DFT results

Within PET-OMAD-S (machine-learned potential), ordered Si0.125Ge0.875 (space group Cm) (at 2 GPa) is found to have a volume of 22 Å³ per atom.
ordered HgSe0.5Te0.5 (space group R3m) was studied in Stillinger-Weber (force field), where its volume equals 31 Å³ per atom.
Pb3GeSn2 (space group Imm2) was studied in DFT-PBEsol, where its volume equals 36 Å³ per atom.
Within DFT-PBEsol, Pb2SnTi3O9 (space group P-3m1) is found to have a volume of 12 Å³ per atom.
TlGaSSe (space group P-6m2) (-1% uniaxial strain along [1-100]) was studied in PET-OMAD-S+D3(BJ) (machine-learned potential), where its volume equals 24 Å³ per atom.
Within PET-OMat-S (machine-learned potential), ScV2N2Br (space group P-6m2) (+1.5% uniaxial strain along [1-100]) is found to have a volume of 13 Å³ per atom.
Within rigid-ion Morse (force field), SZO (space group P4/mbm) is found to have a volume of 14 Å³ per atom. In the lab, SrZrO3 (Pnma) shows a volume of 13.79 Å³/atom (diffraction).
Within BLYP, fcc ruthenium is found to have a volume of 14 Å³ per atom. Experimentally, Ru (P63/mmc) has a volume of 13.57 Å³/atom (diffraction).
Within rev-vdW-DF2, PbSi4C2Ge3 (space group R3m) is found to have a volume of 18 Å³ per atom.
Within DFT-PBE, TaWMo2P4 (space group Cm) (+1% biaxial strain in the (100) plane) is found to have a volume of 15 Å³ per atom.
Within MACE-MPA-0 (machine-learned potential), ordered Hf0.5Ti0.5N (space group P4/nmm) is found to have a volume of 11 Å³ per atom.
Within PET-MAD-S 1.6 (machine-learned potential), SrAl2SnO6 (space group Imm2) (at 3 GPa) is found to have a volume of 10 Å³ per atom.
In2AsP (space group P-4m2) (-1% uniaxial strain along [001]) was studied in PET-OMAD-S (machine-learned potential), where its volume equals 27 Å³ per atom.
PtNiGeSi (space group P4mm) (+4.5% biaxial strain in the (010) plane) was studied in PET-OMat-S (machine-learned potential), where its volume equals 14 Å³ per atom.
Within DFT-PBEsol, GeVCSn (space group P3m1) is found to have a volume of 18 Å³ per atom.
aluminum oxide (space group P6_1) was studied in DFT-PBE, where its volume equals 12 Å³ per atom. Experiment gives Al2O3 (R-3c) a volume of 8.47 Å³/atom (diffraction).